Calculated properties

1. LaCo₂As₂ [I4/mmm, tetragonal]: r2SCAN calculated band gap 0.00 eV
2. MoSeBr [F-43m, cubic]: HSE06+D3 calculated band gap 1.78 eV
3. TlAl₃P₂S₂ [I-4m2, tetragonal]: rev-vdW-DF2 calculated band gap 1.72 eV
4. AgAlS₂ [P3m1, trigonal]: HSE06 calculated band gap 2.89 eV [observed: AgAlS2 (I-42d): band gap = 3.19 eV (single crystal, 300 K, thermoreflectance)]